Calculated properties

When titanium substituting for zirconium (8-fold site) in hexagonal Zr5GaSn3 (P6_3/mcm) (1 of 20 replaced) is calculated with DFT (r2SCAN), the electronic DOS in a window of about ±0.4 eV centered on the Fermi energy is 0.606 states/eV per atom.

When neutral rhenium on the plutonium site in orthorhombic PuReB2 (Pnma) (calculated in a cell of 32 atoms) is calculated with DFT (PBEsol), the average outward movement of the atoms coordinating the defect site is -0.038 Å and the maximum change in position of a host atom is 0.204 Å.

We ran DFT (r2SCAN) on the (100) surface of Hf2Te (C2/m) (22.6 Å film) and found that its work function is 4.00 eV.

We ran mBEEF on neutral rhodium on the zinc site (next to 12 Zn) in cubic RhZn7 (Fm-3m) (calculated in a cell of 32 atoms) and found that its electronic DOS in a window of about ±0.4 eV centered on the Fermi energy is 0.355 states/eV per atom.

We ran DFT (PBEsol) on a neutral niobium vacancy (next to 8 Mn) in orthorhombic Nb4Mn3Fe (Pmmm) (32-atom supercell, referenced to the pure elements) and found that its defect formation enthalpy ΔHf is 3.37 eV.

When YTiO3 (R3c) is calculated with DFT (r2SCAN), the average volume per atom is 11.9 Å^3/atom. In the lab, YTiO3 (Pnma) shows a volume of 11.47 Å³/atom (127 K, diffraction).

When a neutral germanium vacancy in phenacite-type Zn2GeO4 (42-atom supercell, referenced to the pure elements) is calculated with DFT-LDA (remark: doubtful: it includes the strain energy of another functional's geometry), the defect formation enthalpy ΔHf is 10.14 eV.

When a neutral chromium vacancy (4-fold site) in hexagonal MgCr6P4 (P-6m2) (calculated in a cell of 33 atoms) is calculated with DFT (PBEsol), the electronic DOS in a window of about ±0.4 eV centered on the Fermi energy is 0.959 states/eV per atom, the DOS spin polarization near EF is -1.51 % and the largest local magnetic moment (spin contribution) is 0.431 μ_B.

When a (001)-oriented surface of tetragonal NiAu (P4/nmm) (d_slab = 13.9 Å) is calculated with DFT (PBEsol), the net magnetization is 0.25 μ_B/atom.

When the (100) surface of RaBe2P2 (I4/mmm) (5.6 Å film) is calculated with HISS (remark: doubtful: it includes the strain energy of another functional's geometry), the γ_surf is 0.97 J/m^2.

When a (010)-oriented surface of orthorhombic V7Ru5 (Cmmm) (d_slab = 12.6 Å) is calculated with HISS, the work function is 4.88 eV.

We ran r2SCAN+SOC on scandium substituting for nickel in trigonal Ni2In3 (P-3m1) (dopant: Sc, 8.33%) and found that its electronic DOS in a window of about ±0.4 eV centered on the Fermi energy is 0.356 states/eV per atom.

When the (010) surface of Y2ZnSn (P21/m) (6.3 Å film) is calculated with DFT (PBEsol), the γ_surf is 1.19 J/m^2.

We ran DFT (r2SCAN) on hexagonal ScAl2 (P6/mmm) and found that its electronic DOS in a window of about ±0.2 eV centered on the Fermi energy is 0.360 states/eV per atom and its average vF is 5.872 10⁵ m/s.

We ran rVV10 on a sheet of VPt3S2Se6 (Pm) (1 layer) and found that its electron affinity χ is 5.13 eV.

When monoclinic Ba2BiSbO6 (C2/m) is calculated with DFT (r2SCAN), the mean bond length at the Bi site for 6-fold coordination is 2.321 Å and the mean bond length at the Sb site for 6-fold coordination is 2.001 Å.

When a (110)-oriented surface of tetragonal Sn3Te (P4/mmm) (d_slab = 9.2 Å) is calculated with DFT (r2SCAN) (remark: doubtful), the electronic DOS in a window of about ±0.2 eV centered on the Fermi energy is 0.488 states/eV per atom.

When a neutral zirconium vacancy (site 1 of 3) in tetragonal Zr7TiN8 (P4/mmm) (32-atom supercell, referenced to the pure elements) is calculated with PET-MAD-S 1.6 (machine-learned potential), the defect formation enthalpy ΔHf is 3.09 eV.

We ran DFT (PBEsol) on orthorhombic Ti2FeIr2PdZnGa (I2_12_12_1) and found that its electronic DOS in a window of about ±0.4 eV centered on the Fermi energy is 0.366 states/eV per atom, its DOS spin polarization near EF is 8.15 %, its largest local magnetic moment (spin contribution) is 0.492 μ_B and its enthalpy of mixing ΔH_mix from the P-4m2 end members Ti2FeIr2PdZn2 and Ti2FeIr2PdGa2 is -3.332 meV per atom.

When a (101)-oriented surface of tetragonal PtIn2 (I4/mcm) (d_slab = 8.5 Å) is calculated with hybrid DFT (HSE06), the work function is 4.35 eV.

We ran PBEsol+D3(BJ) on a (100)-oriented surface of tetragonal MgZnO2 (P-4m2) (d_slab = 8.1 Å) (remark: doubtful: it includes the strain energy of another functional's geometry) and found that its γ_surf is 1.54 J/m^2.

We ran DFT (PBEsol) on tellurium substituting for sulfur (site 1 of 3) in a sheet of Pt2S3Se (dopant: Te, 8.33%) and found that its calculated widest gap in the density of states around EF is 1.433 eV and its calculated energy gap between occupied and unoccupied states is 1.433 eV.

When a neutral oxygen self-interstitial in tetragonal Sr2Fe2OS2F2 (I4/mmm) (calculated in a cell of 36 atoms) is calculated with DFT (PBEsol), the electronic DOS in a window of about ±0.4 eV centered on the Fermi energy is 0.409 states/eV per atom, the DOS spin polarization near EF is -18.79 % and the largest local magnetic moment (spin contribution) is 2.985 μ_B.

We ran DFT (r2SCAN) on orthorhombic LiCuZnHfS4 (P222) and found that its bulk modulus is 61 GPa.